Calculated properties

Crystal; Space group; System; Theory; Remark; Result; lab value
Lu2AgTl; #225; pressurized to 1.5 GPa; PET-MAD-S 1.6 (machine-learned potential); -; atomic volume 23 Å^3/atom; -
Sr2HfTiO6; #123; [100] axis strained uniaxially by +3%; mBJ; -; direction-averaged hole mass mh (harmonic mean) 1.520 m0; -
YNi2Si2; #139; -; PET-OMat-S (machine-learned potential); -; atomic volume 15 Å^3/atom; volume = 14.97 Å³/atom (diffraction)
PdAl2Si2; #164; fixed PdAl2Ge2 cell; LDA; -; "average nearest-neighbor distance 2.583 Å; average Si-site bond length (7 nearest neighbors) 2.716 Å"; -
Si3CGe2; #156; -; GGA-PBE; -; atomic volume 18 Å^3/atom; -
Ga5AlN5Sb; Cm; -; GGA-PBEsol; doubtful; mean density of states in a window of roughly ±0.4 eV centred on EF 0.110 states/eV per atom; -
LiAlO2; #156; -; HSE06@PBE; -; calculated Eg 3.7 eV; -
CdZrSb2; R3m; -; r²SCAN+rVV10; doubtful: it includes the strain energy of another functional's geometry; ΔHf -0.1 eV atom⁻¹; -